With DFT (PBEsol), we obtain for Br3ClFr4 [#221] (remark: doubtful) a harmonic average of the effective mass of holes over crystal directions of 1.345 m0. Calculations on GeSi [#156] with GFN1-xTB (tight binding) (remark: without LO-TO splitting) yield a highest optical phonon frequency at Γ of 333 1/cm. In the lab, Si0.5Ge0.5 (diamond-type random alloy, Fd-3m) shows a highest zone-centre phonon of 490 cm⁻¹ (film, 300 K, Raman scattering). Calculations on post-perovskite MgGeO3 [Cmcm] (+2.25% uniaxial strain along [010], other dimensions held) with r²SCAN50 yield a computed band-gap energy of 8.14 eV. In the lab, unstrained MgGeO3 (Pbca) shows an optical gap of 5.68 eV (polycrystal, 295 K, diffuse reflectance). With DFT (r2SCAN), we obtain for LiBC [P-6m2] an E_form of -0.45 eV per atom. With DFT (r2SCAN), we obtain for As2In4NP [#156] (under biaxial strain of +1.5% in the (10-10) plane) an atomic volume of 24.8 Å3/atom. With DFT (PBEsol), we obtain for NbSi [#221] a density of states within about 0.2 eV of the Fermi energy of 0.782 states/eV per atom, a Fermi-surface average of vF of 4.803 10⁵ m/s, a free-carrier plasma energy averaged over all directions of 6.220 eV, a ρ0λ averaged over transport directions of 7.422 10⁻¹⁶ Ω m² and a relative energy vs. the Cmcm polymorph of 376.8 meV atom⁻¹. With hybrid DFT (HSE06), we obtain for epsilon-CoSi (under uniaxial strain of -1.5% in the [111] direction) an atomic volume of 10.3 Å3/atom. With GW (G₀W₀@HSE06), we obtain for GaLiSSe [#24] (under biaxial strain of -1.5% in the (001) plane) a computed direct gap Eg,dir of 4.522 eV. With MACE-MPA-0 (machine-learned potential), we obtain for Cd2MgO6Zn3 [#1] an E_form of -1.61 eV per atom. Calculations on Al3CuSi2Y3 [#189] (constrained to the Y3CuGa2Al3 lattice) with DFT (r2SCAN) yield an intrinsic resistivity at 300 K of 39.9 μΩ cm. With DFT (r2SCAN), we obtain for BaO8PdV2 [#147] a lowest Γ-point phonon frequency excluding acoustic modes (imaginary reported as negative) of 78.53 1/cm, an average high-frequency dielectric constant of 5.235, a directionally averaged long-wavelength refractive index of 2.288 and a birefringence Δn (ne − no) of -0.264. Calculations on Rb3SbTe3 [#160] with hybrid DFT (HSE06) yield a computed band-gap energy of 1.84 eV. Calculations on Br6GeNa2Sn [#146] with DFT (r2SCAN) (remark: doubtful: the cell's symmetry or starting geometry may have kept it from a lower structure) yield an average electron effective mass of 0.65 m0. Calculations on KRb3Sr4Bi3As [I4mm] with optPBE-vdW yield a computed band-gap energy of 0.72 eV. With hybrid DFT (HSE06), we obtain for MgS2Se2Zn3 [#42] (constrained to the MgCd3S2Se2 lattice) a computed direct gap Eg,dir of 2.219 eV. Calculations on cubic perovskite BaMoO3 (under uniaxial strain of +1% in the [001] direction) with PET-OMat-S (machine-learned potential) yield a strain energy per atom of 0.568 meV atom⁻¹ and an axial stress under uniaxial loading (tensile positive) of 1.079 GPa. With DFT (r2SCAN), we obtain for sinoite (N2OSi2) (under biaxial strain of +4.5% in the (001) plane) a longest center-to-vertex distance in the Si coordination polyhedron of 1.771 Å and a strain component in the direction normal to (001) of -1.675 %. Calculations on FeSe3Ta [#11] with HSE06+D3(BJ) (remark: not the ground state) yield a computed band-gap energy of 0.00 eV. With DFT (PBEsol), we obtain for Al5Ti [#182] an atomic volume of 16.0 Å3/atom. With SCAN+rVV10, we obtain for MgPbSe2 [#31] an atomic volume of 26.4 Å3/atom. With DFT (r2SCAN), we obtain for KZn2BO3Cl2 [R32] an atomic volume of 20.7 Å3/atom. With DFT (r2SCAN), we obtain for CdIn2O6Sn [#148] a cell parameter a of 5.598 Å, a length of lattice vector c of 14.79 Å, a calculated density of 6.908 g/cm³ and a mean nearest-neighbor separation of 2.102 Å. Calculations on B2HfMo [#38] (constrained to the TaMoB2 lattice) with HSE03 yield a density of states within about 0.2 eV of the Fermi energy of 0.103 states/eV per atom. With CHGNet 0.3.0 (machine-learned potential), we obtain for Ir3NiRu2Sc6 [#12] (under uniaxial strain of +2% in the [010] direction) a lowest Γ-point phonon frequency excluding acoustic modes (imaginary reported as negative) of -26.40 1/cm. With DFT (PBEsol), we obtain for Al3As2InPSb [#6] (constrained to the InGa3As2SbP lattice) (remark: without LO-TO splitting) a highest optical phonon frequency at Γ of 379 1/cm. Calculations on MgHf2In3 [P4/mmm] with DFT (r2SCAN) yield an atomic volume of 21.7 Å3/atom. Calculations on Nb5Zn [#189] with PET-OMAD-S (machine-learned potential) yield an E_form of 0.23 eV per atom. Calculations on LiO6ScSn2 [#146] with hybrid DFT (HSE06) yield a cell parameter a of 5.293 Å, a length of lattice vector c of 14.12 Å, a calculated density of 5.603 g/cm³, a mean nearest-neighbor separation of 2.036 Å, a shortest center-to-vertex distance in the Li coordination polyhedron of 2.058 Å and a longest center-to-vertex distance in the Li coordination polyhedron of 2.058 Å. Calculations on MoNbV4 [#119] with hybrid DFT (HSE06) yield a density of states within about 0.4 eV of the Fermi energy of 0.431 states/eV per atom, a highest zone-center phonon frequency of the computed cell of 410.2 1/cm and an energy relative to the composition-weighted average of NbV2 and MoV2 in their Fd-3m forms of -48.42 meV atom⁻¹. Calculations on As2Pd2Sr [#139] (constrained to the SrCo2As2 lattice) with DFT (r2SCAN) yield a density of states within about 0.2 eV of the Fermi energy of 0.717 states/eV per atom. Calculations on CoGeN2 [P63/mmc] with WC yield a density of states within about 0.2 eV of the Fermi energy of 0.812 states/eV per atom. With r²SCAN0, we obtain for KPZn [#129] a computed direct gap Eg,dir of 2.048 eV.